MnGe (manganese monogermanide) (space group P213)
functional: PBE
remark: doubtful: it includes the strain energy of another functional's geometry
ΔHf: -0.1 eV/atom

CaF2-type nickel disilicide, at 1.5 GPa
functional: r²SCAN
lowest ω_opt(Γ) (< 0 if imaginary): 324.1 cm⁻¹

Al5CuCo2 (space group Pm)
functional: PBEsol
ΔHf: -0.3 eV/atom

ordered CsGeBr1.5I1.5 (space group Cm)
functional: LDA
calculated Eg^dir: 0.507 eV

cubic SRO
functional: HSEsol
remark: doubtful
largest on-site spin moment: 1.228 μB
observed: SrRuO3 (Pnma): ordered moment = 1.4 μB (for Ru, neutron powder diffraction)

L12 Pd3V
functional: PBEsol
remark: not the ground state
net magnetization: 0.3 μB/atom

VNb2HfC4 (space group R3m)
functional: MACE-MPA-0 (machine-learned potential)
average volume per atom: 11 Å^3/atom

CaCN2 (calcium cyanamide) (space group R-3m), +4.5% shear, axes [0001] and [1-100]
functional: GLLB-SC
average electron effective mass: 0.62 m_e

CoFe (space group Cmmm), -0.5% uniaxial strain along [001]
functional: vdW-DF
calculated VBM–CBM gap: 0.0 eV
observed: unstrained CoFe (phase not stated): band gap = 0 eV (metallic, no gap)

CdCaS2O8 (space group Amm2), +1.2% uniaxial strain parallel to [100]
functional: PBEsol
lattice parameter along the a axis: 7.012 angstrom
lattice parameter b: 6.900 angstrom
c-axis length: 6.186 angstrom
D_calc: 3.824 g/cc
average distance from each atom to its closest neighbor: 1.628 angstrom
shortest O–neighbor distance in the first coordination shell: 1.482 angstrom

BaNi2P2 (space group I4/mmm)
functional: LDA
calculated VBM–CBM gap: 0.0 eV
observed: band gap = 0 eV (a metal, no gap)

W6TaTi (space group Pmmm)
functional: PBEsol
average volume per atom: 16 Å^3/atom